Computed values

Compound & Space group & Case & Functional & Remark & Result & expt. \\
\hline
CrPd₃ & Pm-3m & same cell size and shape as CrRh₃ & rSCAN & - & calculated band gap 0.00 eV & - \\
K₂NaZnF₆ & I4/m & - & GGA-PBEsol & - & volume 14.2 Å³ per atom & - \\
KInCl₃ & R3 & +1% biaxial (0001) strain at constant perpendicular cell length & r²SCAN & without LO-TO splitting & highest zone-center phonon 257 cm⁻¹ & - \\
hexagonal zinc telluride & P6₃mc & applied [11-20]–[0001] shear of +2.4% & MS0 & - & calculated band gap 1.51 eV & ZnTe (P63mc): band gap 2.3 eV (nanostructure, micro-photoluminescence of single nanowires at room temperature) \\
Mg₂CdHgSe₄ & I-4 & - & HISS+SOC & - & volume 27.3 Å³ per atom & - \\
MgLiVO4 & Cmcm & at 5 GPa & M08-HX & - & calculated band gap 8.68 eV & MgLiVO4 (Cmcm) at ambient pressure: band gap 3.43 eV (powder, UV-Vis diffuse reflectance) \\
Al₂WO₆ & P-31m & - & TASK & - & electron effective mass 2.09 electron masses & - \\
Ir₄S₃OCl₄ & P3m1 & - & DD-PBE0 & - & calculated band gap 2.24 eV & - \\
BSeF & R3m & - & PET-MAD-S 1.6+D3(BJ) (machine-learned potential) & - & formation energy -1.43 eV per atom & - \\
Cs₂SICl₃Br₂ & Fmm2 & - & r²SCAN & - & calculated smallest direct gap 1.827 eV & - \\
Sc2O & P63mc & - & r²SCAN & - & density of states within about 0.2 eV of the Fermi level 0.872 states/eV per atom & - \\
Cs6Au2I3Br & C2 & - & PET-OMat-S (machine-learned potential) & - & formation energy -1.26 eV per atom & - \\
BaWAs₃ & C2/m & - & TASK & - & density of states within about 0.2 eV of the Fermi level 0.315 states/eV per atom & - \\
L12 VRh₃ & - & [001] axis strained uniaxially by +1.2% & r²SCAN & - & volume 13.5 Å³ per atom & unstrained VRh3 (Pm-3m): volume 13.55 Å³/atom (diffraction) \\
Mg₄SSe₃ & Pm-3m & - & optPBE-vdW & - & volume 20.2 Å³ per atom & - \\
CsAlSe₃ & Cc & - & r²SCAN & - & lowest optical phonon at the zone centre (negative if imaginary) 28.18 cm⁻¹ & - \\
AgTl₄AlSe₈ & P-42m & - & SevenNet-l3i5 (machine-learned potential) & - & lowest optical phonon at the zone centre (negative if imaginary) 26.26 cm⁻¹ & - \\
MgSc₂Se & R-3m & - & MACE-MPA-0 (machine-learned potential) & - & elastic constant C44 33.84 GPa; Poisson's ratio (Hill average) 0.285; longitudinal speed of sound in a polycrystal 4.994 km/s; transverse speed of sound in a polycrystal 2.739 km/s; elastic Debye temperature 320.2 K & - \\
BaZn₃Ga & I4mm & - & GGA-PBEsol & - & elastic constant C33 71.04 GPa; elastic constant C44 32.70 GPa; Poisson's ratio (Hill average) 0.299; longitudinal speed of sound in a polycrystal 3.689 km/s; transverse speed of sound in a polycrystal 1.974 km/s; elastic Debye temperature 237.4 K & - \\
VTi₃C₄ & Cmmm & - & HISS & - & density of states within about 0.2 eV of the Fermi level 0.182 states/eV per atom & - \\
HfTiNi₂Si₈ & P2/m & - & r2SCAN+rVV10 & - & density of states within about 0.4 eV of the Fermi level 0.329 states/eV per atom; energy of mixing from TiNiSi4 and HfNiSi4 in the R-3m structure 6.350 meV/atom & - \\
FeB-type MnB & Pnma & - & HSE06 & doubtful & volume 9.3 Å³ per atom & volume 8.59 Å³/atom (300 K, diffraction) \\
Li₂ReCl₆ & R-3 & - & HSE06+D3(BJ) & doubtful & hole mass (harmonic mean over directions) 2.024 m_e & - \\
NiPtAl2 & P4/mmm & - & LAK & - & volume 13.4 Å³ per atom & - \\
ScMo₅ & C2/m & (001) plane strained biaxially by -1.5% & GGA-PBEsol & without LO-TO splitting & highest zone-center phonon 305 cm⁻¹ & - \\
La₂Mn₂O₃Te₂ & I4/mmm & (100) plane strained biaxially by -1.6% & TPSS & - & largest spin moment on one atom 4.132 μB & - \\
BeAg2IBr3 & Cm & - & GGA-PBEsol & doubtful & hole mass (harmonic mean over directions) 0.743 m_e & - \\
InSn & P4/mmm & at 1 gigapascals & rMS-RPBEl & - & density of states within about 0.2 eV of the Fermi level 0.495 states/eV per atom; mean Fermi velocity 12.02 10⁵ m/s & - \\
HfZrTi₂Ta₄Ge₄ & Amm2 & at 16 gigapascals & GGA-PBEsol & - & volume 16.0 Å³ per atom & - \\
Au3TaSe2Te2 & Cmm2 & - & PET-MAD-S 1.6 (machine-learned potential) & - & bulk modulus 44 GPa & - \\
W₂P & I4/mcm & same cell size and shape as W₂B & HSE06 & - & density of states within about 0.2 eV of the Fermi level 0.394 states/eV per atom & - \\
In2AlGaSe6 & P1 & - & GGA-PBEsol & doubtful & mean electronic relative permittivity 8.110; long-wavelength refractive index (mean over directions) 2.848 & - \\